Calculated properties

Within DFT (PBEsol), CrTaN2 [P4/mmm] is found to have a volume of 9.7 Å³ per atom.

trigonal VPt2Se4Te2 [P-3m1, no. 164] (-1% biaxial strain in the (0001) plane) was studied in PBE+D3(BJ), where its volume equals 21.5 Å³ per atom.

trigonal MoSiC2 [P3m1, no. 156] was studied in DFT (PBE), where its volume equals 11.7 Å³ per atom.

cubic Cu-Co compound Cu5Co3 [Im-3m, no. 229] was studied in MACE-MPA-0 (machine-learned potential), where its volume equals 11.7 Å³ per atom.

CdSnSiGeO7 [P1] (+2.4% uniaxial strain along [010]) was studied in r2SCAN meta-GGA, where its volume equals 12.6 Å³ per atom.

Within DFT (PBE), rhombohedral Tl6SeO6 [R-3, no. 148] is found to have a volume of 19.4 Å³ per atom.

monoclinic Fe-Co-Ni compound FeCo2Ni3 [C2/m, no. 12] (at 20 GPa) was studied in PET-OMat-S (machine-learned potential), where its volume equals 9.9 Å³ per atom.

Within DFT (PBEsol), zinc-blende HgSe [F-43m] (at 0.5 GPa) is found to have a volume of 28.5 Å³ per atom. In the lab, HgSe (F-43m) at ambient pressure shows a volume of 28.07 Å³/atom (diffraction).

orthorhombic yttrium indium nitride (Y3InN4) [Cmmm, no. 65] was studied in PET-OMat-S+D3(BJ) (machine-learned potential), where its volume equals 14.0 Å³ per atom.

Within MACE-MPA-0 (machine-learned potential), monoclinic cadmium manganese zinc selenide (CdMn2ZnSe4) [Pm, no. 6] (remark: not the ground state) is found to have a volume of 26.5 Å³ per atom.

BiAs3Se2Te4 [Imm2] was studied in MACE-MPA-0 (machine-learned potential), where its volume equals 27.7 Å³ per atom.

Within PBE+D3(BJ), BiVS4 [P-6m2] (-1.2% uniaxial strain along [1-100]) is found to have a volume of 20.0 Å³ per atom.

Within SCAN, cubic Au-In compound AuIn2 [Fm-3m, no. 225] is found to have a volume of 22.7 Å³ per atom. Experiment gives it a volume of 22.91 Å³/atom (diffraction).

Within DFT (PBE), NaCl-type thallium iodide (-0.5% biaxial strain in the (001) plane) is found to have a volume of 44.8 Å³ per atom. In experiments on unstrained TlI (Pm-3m), the volume is 36.99 Å³/atom (diffraction).

Ba2ZnGeO5 [Pmm2] was studied in DFT (PBE), where its volume equals 16.0 Å³ per atom.

cubic perovskite potassium bismuthate [Pm-3m, no. 221] (at 2 GPa) was studied in DFT (PBEsol), where its volume equals 14.7 Å³ per atom.